1. BeSnSi2P4 [I-4], at 4 GPa: LAK theoretical electronic band gap 0.0 eV
2. Bi2CoNiO6 [P4mm], +1% uniaxial strain along [001]: rev-vdW-DF2 net magnetization 0.1 Bohr magnetons per atom
3. β-Si3N4 [P63/m], -1% biaxial strain in the (0001) plane: PBEsol out-of-plane strain ε_⊥ for the (0001) orientation 0.450 %
4. orthorhombic Fe1 O4 Ta1 [Cmmm]: r2SCAN (remark: not the ground state) maximum local spin moment 4.154 μB, energy relative to the P21/c phase -5.35 meV/atom; vs measured: Fe1 O4 Ta1 (P42/mnm): ordered moment = 2.96 μB (for Fe, 77 K)
5. Li2PdH4 [I4/mmm]: PBEsol theoretical direct band gap 2.002 eV
6. cubic Ag3 Ni1 [Pm-3m]: SevenNet-0 (machine-learned potential) longitudinal sound velocity v_l (polycrystalline) 3.504 km/s, isotropic aggregate V_S 1.517 km/s, Debye characteristic temperature from elastic data 201.6 K
7. Ga3P2As [C222]: MACE-MPA-0 (machine-learned potential) ΔE relative to the I-4m2 configuration -2.159 meV/atom
8. monoclinic C1 Si7 [Cm]: PBEsol enthalpy of formation 0.2 eV per atom
9. orthorhombic Ni6 Pt1 Ru1 [Pmm2]: PET-OMat-S (machine-learned potential) enthalpy of formation 0.0 eV per atom
10. trigonal ordered WS0.25Se1.75 [P3m1], +3.6% uniaxial strain along [1-100]: PBE+D3(BJ) E(ε) − E(0) 14.30 meV/atom, σ (uniaxial, tension positive) 6.400 GPa
11. tetragonal Hf1 S2 [P42/nmc]: PBE cell volume per atom 20 Å3/atom
12. monoclinic As1 Br4 Cu1 [C2/m]: vdW-DF-cx enthalpy of formation -0.6 eV per atom
13. zinc-blende CuCl [F-43m]: GFN1-xTB (tight binding) cell volume per atom 21 Å3/atom; vs measured: volume = 19.90 Å³/atom (diffraction)
14. Y2TaAsO8 [Cm]: PBE theoretical direct band gap 3.188 eV
15. gamma-GaSe [R3m], -1% biaxial strain in the (0001) plane: r2SCAN+D3(BJ) orientationally averaged effective hole mass (harmonic average) 0.334 m_0, E(ε) − E(0) 2.115 meV/atom, avg. in-plane stress (+ = tension) -1.321 GPa; vs measured: GaSe (phase not stated): hole mass = 0.5 m_e (density-of-states, approximate value, p-type, Hall constant)
16. trigonal Ba1 K2 S2 [P-3m1], +0.5% uniaxial strain along [11-20]: WC (remark: doubtful) orientationally averaged effective hole mass (harmonic average) 2.496 m_0